DFT results

According to PET-OMat-S (machine-learned potential), ScRuP (P-62m) has an energy of formation of -1.18 eV per atom.

According to DFT (PBE), ordered ZnSn0.25Ge0.25Si0.5N2 (P1) ((001) biaxial strain, ε = -2%) has a volume of 11.4 Å³ per atom.

According to SevenNet-0 (machine-learned potential), Cd5Se2Te3 (Cm) has a volume of 33.7 Å³ per atom.

At the DFT (PBEsol) level, NiGe (nickel germanide) (F-43m) shows a calculated band gap of 0.00 eV.

According to PBE+U, AgO13Ti2V6 (P1) has a largest spin moment on one atom of 2.520 μB.

At the DFT (PBE) level, ordered Ge0.3Si0.7 (Imm2) shows a calculated smallest direct gap of 0.856 eV.

Experiment gives SrFeO3 (perovskite, Pm-3m) an ordered moment of 2.7 μB (for Fe, 77 K, helical spin structure). According to DFT (PBEsol), cubic perovskite strontium ferrate(IV) (ferromagnetic (111) planes stacked antiferromagnetically) has a density of states within about 0.4 eV of the Fermi level of 0.334 states/eV per atom and a largest spin moment on one atom of 2.775 μB.

According to PET-MAD-S 1.6 (machine-learned potential), LaRhSi3 (I4mm) (remark: without LO-TO splitting) has a top optical phonon of 339 cm⁻¹.

At the MACE-MPA-0 (machine-learned potential) level, Pb2SnSe4 (Ama2) shows a bulk modulus of 23 GPa.

According to DFT (PBEsol), wurtzite indium nitride ((0001) in-plane biaxial strain of +3%, no out-of-plane cell relaxation) has an energy relative to the unstrained cell of 24.98 meV/atom and a mean in-plane stress, positive in tension of 8.532 GPa.

At the DFT (LDA) level, Ca2SbSn (Amm2) ((010) biaxial strain, ε = +2.4%) shows a volume of 28.9 Å³ per atom.

According to rev-vdW-DF2, Ge2HfTa (P4/mmm) has a density of states within about 0.2 eV of the Fermi level of 0.508 states/eV per atom, a mean Fermi velocity of 5.050 10⁵ m/s, a shear modulus (Hill average) of 60.51 GPa, a Young's modulus (Hill average) of 157.5 GPa, an elastic constant C11 of 210.1 GPa and an elastic constant C12 of 148.2 GPa.

At the optB88-vdW level, NiPt2Si6 (Immm) shows a volume of 15.6 Å³ per atom.

According to DFT (LDA), Li2SnN2 (P-3m1) has a calculated smallest direct gap of 2.287 eV.

At the DFT (PBEsol) level, NbO8Ti3 (P2/m) ((010) biaxial strain, ε = +0.5%) shows a lattice constant a of 4.680 Å, a lattice constant b of 2.943 Å, a lattice constant c of 9.368 Å, a density of 4.690 g/cm³, a mean distance to the nearest neighbour of 1.967 Å and a shortest distance from Ti to its first shell of neighbours of 1.931 Å.

According to PET-OMAD-S (machine-learned potential), In3AlP4 (P3m1) has a shear modulus (Hill average) of 31.90 GPa, a Young's modulus (Hill average) of 82.93 GPa, an elastic constant C11 of 113.7 GPa, an elastic constant C12 of 51.31 GPa, an elastic constant C13 of 39.66 GPa and an elastic constant C33 of 132.8 GPa.

At the DFT (PBE) level, Co2FePt (Cm) (+0.75% [001] uniaxial strain) shows a volume of 12.6 Å³ per atom.

When In3Y (Pm-3m) is measured, the volume is 24.33 Å³/atom (diffraction). At the DFT (r2SCAN) level, AuCu3-type In3Y shows a volume of 24.6 Å³ per atom.

At the DFT (r2SCAN) level, chalcopyrite magnesium silicon nitride shows a mean electronic relative permittivity of 4.167.

According to DFT (r2SCAN), F5Mn2O (Pc) has a net moment of 0.88 μB per atom.

At the SevenNet-l3i5+D3(BJ) (machine-learned potential) level, GaMgO4Sc (R3m) shows an energy of formation of -2.76 eV per atom.

According to DFT (PBEsol), Cd3PbS3Se (P3m1) has an energy of formation of -0.52 eV per atom.

According to PW91, CdMg3Te6Zn2 (Pm) (remark: doubtful: it includes the strain energy of another functional's geometry) has an energy of formation of -0.68 eV per atom.

At the PET-OMAD-S (machine-learned potential) level, ordered Mg0.625Hg0.375S0.5Se0.5 (R3m) ((0001) biaxial strain, ε = -3%) shows an energy relative to the unstrained cell of 11.95 meV/atom and a mean in-plane stress, positive in tension of -2.566 GPa.